Simulation summary

Compound & Symmetry & System & expt. & Theory & Volume [Å³ per atom] \\
\hline
Bi3AlO6 & R3 & - & - & DFT-PBE & 14.6 \\
MgZn3O4 & Pmm2 & +0.75% biaxial strain in the (001) plane & - & MACE-MPA-0+D3(BJ) (machine-learned potential) & 12.1 \\
monoclinic GeSi$_{11}$ & Cm & (001) plane strained biaxially by -1.6% & - & DFT-r2SCAN & 19.9 \\
trigonal Ga$_{2}$CO & P3m1 & - & - & PET-OMat-S (machine-learned potential) & 12.8 \\
trigonal NiFe$_{2}$ & P$\bar{3}$m1 & (0001) plane strained biaxially by +1% & - & PET-OMat-S (machine-learned potential) & 11.6 \\
B32 TlNa & - & - & volume 25.97 Å³/atom (diffraction) & r2SCAN+SOC & 25.9 \\
In5GaPAs5 & P3m1 & +0.75% biaxial strain in the (0001) plane & - & PET-OMat-S+D3(BJ) (machine-learned potential) & 27.4 \\
SiO2 & Fd-3m & - & volume 15.04 Å³/atom (diffraction) & DFT-r2SCAN & 16.9 \\
orthorhombic ordered Ta$_{0.5}$Nb$_{0.5}$P & Pmm2 & (001) plane strained biaxially by -3% & - & PET-OMAD-S (machine-learned potential) & 15.1 \\
tetragonal Al$_{2}$NiTa & I4/mmm & P = 4.5 GPa & - & DFT-PBEsol & 14.0 \\
orthorhombic WRuCN & Pmm2 & - & - & MS2 & 10.0 \\
SnGe5Si2 & R3m & +0.75% biaxial strain in the (0001) plane & - & PET-OMAD-S (machine-learned potential) & 23.6 \\
zinc-blende AlN & - & - & AlN (P63mc): volume 10.43 Å³/atom (diffraction) & PBE+D3 & 10.5 \\
δ-MoN & P6$_{3}$mc & (0001) plane strained biaxially by -1.5% & unstrained MoN (P63mc): volume 10.01 Å³/atom (diffraction) & PET-OMAD-S (machine-learned potential) & 9.6 \\
zinc-blende BP & - & - & volume 11.77 Å³/atom (diffraction) & GFN1-xTB (tight binding) & 12.0 \\
orthorhombic CuMgPBr & Pmm2 & - & - & DFT-PBE & 24.2 \\
orthorhombic NbFeBa$_{2}$O$_{6}$ & Amm2 & (001) plane strained biaxially by +1.6% & - & DFT-PBE & 14.0 \\
NiAg & R-3m & +1% uniaxial strain along [0001] & - & SevenNet-l3i5 (machine-learned potential) & 14.8 \\
SiGe & Pmma & +3.6% uniaxial strain along [001] & - & GFN1-xTB (tight binding) & 23.4 \\
rock-salt ZnO & - & (001) plane strained biaxially by -0.8% & unstrained ZnO (P63mc): volume 11.90 Å³/atom (298 K, diffraction) & rigid-ion Morse (force field) & 9.0 \\
monoclinic B$_{6}$AlSb$_{7}$ & Cm & uniaxial [100] strain of +1.2% & - & DFT-PBE & 20.0 \\
hexagonal CdS & P6$_{3}$mc & - & CdS (F-43m): volume 24.81 Å³/atom (diffraction) & PET-MAD-S 1.6 (machine-learned potential) & 25.4 \\
tetragonal SnCuO$_{2}$ & P4/nmm & - & - & vdW-DF-cx & 14.2 \\
2H-CuScO$_{2}$ & - & (10$\bar{1}$0) plane strained biaxially by +1.2% & unstrained CuScO2 (P63/mmc): volume 12.79 Å³/atom (300 K, diffraction) & DFT-r2SCAN & 12.9 \\
Pd3Y2AlI2 & I-4m2 & - & - & PBE+D3(BJ) & 25.1 \\
cubic AlAuRb$_{2}$F$_{6}$ & Fm$\bar{3}$m & - & - & PBEsol+D3 & 15.5 \\
TaCo2Al & P4/mmm & - & - & SevenNet-0 (machine-learned potential) & 13.0 \\
cubic RuSnBa$_{2}$O$_{6}$ & Fm$\bar{3}$m & - & - & DFT-r2SCAN & 13.6 \\
rhombohedral ordered BeIr$_{2}$Ga$_{0.5}$Al$_{0.5}$ & R$\bar{3}$m & (0001) plane strained biaxially by +1.6% & - & DFT-PBEsol & 12.5 \\
MgCrO3 & Pm-3m & - & - & DFT-PBE & 10.3 \\
chromite (Cr$_{2}$FeO$_{4}$) & - & - & volume 10.50 Å³/atom (diffraction) & DFT-PBEsol & 10.1 \\
tetragonal HgMnBa$_{2}$S$_{4}$ & P4/mmm & ferromagnetic (110) planes stacked antiferromagnetically & - & DFT-PBE & 30.4 \\